Formula	Space group	System	Method	V/N [Å³ per atom]	experiment
YPt3Be2	P6/mmm, no. 191	-	r²SCAN	14.9	-
MgPt3TlSb	P63/mmc, no. 194	-	r2SCAN+rVV10	20.3	-
CsTh3N4	R-3m, no. 166	-	r2SCAN+rVV10	19.6	-
HfNb5C6	C2/m, no. 12	-	r²SCAN	11.4	-
Li2Ni2Ga3	C2/m, no. 12	-	r²SCAN	13.1	-
HfTaCo5Ni	Immm, no. 71	-	r²SCAN	12.2	-
Sc17Mo3TcO36	P1, no. 1	-	r²SCAN	11.3	-
Ti10O19	P-1, no. 2	-	r²SCAN	10.4	-
PtZn2	Cmmm, no. 65	-	r2SCAN+rVV10	13.9	-
Ra3Pb6Te2Se7	P-31m	-	r2SCAN+rVV10	33.5	-
InS	Cm	no spin	r2SCAN+rVV10	26.9	InS (Pnnm): volume = 23.29 Å³/atom (diffraction)
AuSc15Ge8Se32	C2/m, no. 12	-	r2SCAN+rVV10	25.4	-